Compound	Space group	System	Method	Calculated bandgap [eV]	experiment
Pb₃SnS₄	C2/m	-	HSE06	0.54	-
(100) MoGeSi surface	P4/nmm	thickness t = 5.1 Å	HISS	0.00	-
ZrNi2Sn	P63/mmc	(10-10) surface, 11.0 Å film	WC	0.00	bulk ZrNi2Sn (Heusler, Fm-3m): band gap = 0 eV (a metal, no gap)
(100) In₅Al surface	Cmmm	thickness t = 10.1 Å	HSEsol	0.00	-
(100) NbNi₂Al₅ surface	I4/mmm	thickness t = 3.9 Å	r2SCAN	0.00	-
1T-palladium diselenide	-	two-dimensional structure, thickness of 4 layers	HSEsol	0.00	PdSe2 (puckered pentagonal layered, Pbca): band gap = 0.59 eV (few layers, film, 15 layers, 300 K, optical absorption)
Mg3Zr2	R-3m	(0001) surface, 12.9 Å film	HSE06	0.00	-
magnesium sesquicarbide (Mg₂C₃)	Pnnm	(100)-oriented surface, thickness t = 7.9 Å	PBEsol	0.68	-
(100) BaAu₂ZnIn surface	I4̄m2	thickness t = 4.5 Å	PBEsol	0.00	-
(100) ScHf₂Si₂ surface	P4/mbm	thickness t = 14.0 Å	HSE03+SOC	0.00	-
hafnium disulfide (HfS₂)	R3̄m	-	r2SCAN+rVV10	1.27	HfS2 (1T octahedral layered, P-3m1): band gap = 1.96 eV
Ti2Pd3Ag	P4/mmm	(110) surface, 8.0 Å film	PBEsol	0.00	-